{"formula": "As1 Ga3 In1 P3", "sg": "#156", "xc": "DFT-LDA", "volume [Å³ per atom]": 21.7}
{"formula": "Mo2 N3 V1", "sg": "#155", "xc": "DFT (PBEsol)", "longitudinal speed of sound in a polycrystal [km/s]": 8.986, "transverse speed of sound in a polycrystal [km/s]": 5.198, "elastic Debye temperature [K]": 813.4}
{"formula": "Pb1 Se2 Sn1", "sg": "#123", "case": "+0.8% biaxial strain in the (001) plane", "xc": "DFT-LDA", "volume [Å³ per atom]": 26.9}
{"formula": "Hf1 S2 Se2 Te2 Zr2", "sg": "#8", "case": "+2.4% biaxial strain in the (001) plane", "xc": "optB88-vdW", "density of states within about 0.2 eV of the Fermi level [states/eV per atom]": 0.110}
{"formula": "Bi1 La1 Ni1", "sg": "#194", "xc": "PET-OMat-S (machine-learned potential)", "remark": "without LO-TO splitting", "highest zone-center phonon [cm⁻¹]": 180}
{"formula": "Ca1 Cd2 Cs2 S4", "sg": "#12", "xc": "DFT (PBEsol)", "remark": "without LO-TO splitting", "highest zone-center phonon [cm⁻¹]": 293}
{"formula": "AgAlS2", "sg": "R-3m", "case": "+1% biaxial strain in the (0001) plane", "xc": "WC", "volume [Å³ per atom]": 19.9, "lab value": "unstrained AgAlS2 (P3m1): volume 18.14 Å³/atom (diffraction)"}
{"formula": "KAuS", "sg": "Cmcm", "xc": "PBEsol+D3", "calculated smallest direct gap [eV]": 2.192}
{"formula": "BeCdSe2", "sg": "Cm", "case": "at 1 GPa", "xc": "r2SCAN meta-GGA", "remark": "without LO-TO splitting", "highest zone-center phonon [cm⁻¹]": 505}
{"formula": "Bi2 Ca1 O6 Sn1", "sg": "#146", "xc": "DFT (PBEsol)", "static dielectric constant": 36.2}
{"formula": "Co2 Nb1 Si2", "sg": "#69", "xc": "HISS", "calculated band gap [eV]": 0.00}
{"formula": "Ca3BiBrCl2", "sg": "P4/mmm", "xc": "HSE06 hybrid DFT", "lowest optical phonon at the zone centre (negative if imaginary) [cm⁻¹]": -50.82}
{"formula": "Cu1 Rh1 Ti4", "sg": "#123", "xc": "DFT (PBEsol)", "lowest optical phonon at the zone centre (negative if imaginary) [cm⁻¹]": 105.2, "resistivity from phonons at 300 K (in the basal plane) [μΩ cm]": 18.82, "resistivity from phonons at 300 K (along c) [μΩ cm]": 40.06, "electron-phonon coupling constant λ": 0.237, "electrons' mean free path at 300 K [nm]": 8.135}
{"formula": "MgIn2SeS2Te", "sg": "P1", "xc": "mBJ", "remark": "doubtful", "hole mass (harmonic mean over directions) [m_e]": 0.551}
{"formula": "Ti2CuC", "sg": "P63/mmc", "xc": "HSE06 hybrid DFT", "remark": "doubtful: it includes the strain energy of another functional's geometry", "formation energy [eV per atom]": -0.49}
{"formula": "Au1 Ga2 Ti1", "sg": "#123", "xc": "HSE06 hybrid DFT", "density of states within about 0.4 eV of the Fermi level [states/eV per atom]": 0.386, "highest zone-centre vibration of the computed cell [cm⁻¹]": 258.1}
{"formula": "HfPb2GeO8", "sg": "Cmmm", "xc": "DFT (PBEsol)", "volume [Å³ per atom]": 12.5}
{"formula": "Ba1 Bi1 Ca1 O6 Sb1", "sg": "#146", "xc": "HSE06 hybrid DFT", "volume [Å³ per atom]": 14.9}
{"formula": "YScZr", "sg": "I4mm", "xc": "SevenNet-l3i5 (machine-learned potential)", "remark": "without LO-TO splitting", "highest zone-center phonon [cm⁻¹]": 172}
{"formula": "Cu1 Ir1 Zr1", "sg": "#63", "case": "at 10 GPa", "xc": "r2SCAN meta-GGA", "longest distance from Zr to its first shell of neighbours [Å]": 3.325, "change in volume [%]": -4.721}
{"formula": "Bi1 Ca2 O6 Ta1", "sg": "#148", "xc": "MS0", "electron effective mass [electron masses]": 0.79}
{"formula": "Al1 Cu3", "sg": "#123", "xc": "DFT-LDA", "density of states within about 0.2 eV of the Fermi level [states/eV per atom]": 0.293, "mean Fermi velocity [10⁵ m/s]": 10.21}
{"formula": "As3 S1 Ti2", "sg": "#99", "xc": "revTPSS", "calculated band gap [eV]": 0.00}
{"formula": "Al1 Cu2 Sc1 Se4", "sg": "#121", "xc": "HSE06 hybrid DFT", "calculated band gap [eV]": 2.31}
{"formula": "AuAg3In2", "sg": "Amm2", "xc": "DFT (PBEsol)", "formation energy [eV per atom]": -0.08}
{"formula": "C1 N2 Zr4", "sg": "#139", "xc": "r2SCAN+SOC", "density of states within about 0.2 eV of the Fermi level [states/eV per atom]": 0.494}
{"formula": "Cl2 Hg3 Se2", "sg": "#199", "case": "on the lattice of Hg3Te2Cl2", "xc": "r2SCAN meta-GGA", "calculated band gap [eV]": 2.24, "lab value": "unstrained Cl2 Hg3 Se2 (I213): band gap 3.2 eV"}
{"formula": "Au1 Ni2 Pt1 Si2", "sg": "#156", "xc": "HSEsol", "calculated band gap [eV]": 0.00}
{"formula": "Pd1 Pt1 Zr2", "sg": "#65", "case": "on the lattice of Ti2PtPd", "xc": "HSE06 hybrid DFT", "density of states within about 0.2 eV of the Fermi level [states/eV per atom]": 0.626, "mean Fermi velocity [10⁵ m/s]": 6.593}
{"formula": "Pd4GeSi", "sg": "P4mm", "xc": "vdW-DF3-opt2", "calculated band gap [eV]": 0.00}
{"formula": "CsB3S5", "sg": "P1", "xc": "MACE-MPA-0 (machine-learned potential)", "volume [Å³ per atom]": 24.4}
{"formula": "Cl1 H1 Na2 O1", "sg": "#11", "xc": "DFT (PBEsol)", "volume [Å³ per atom]": 15.0}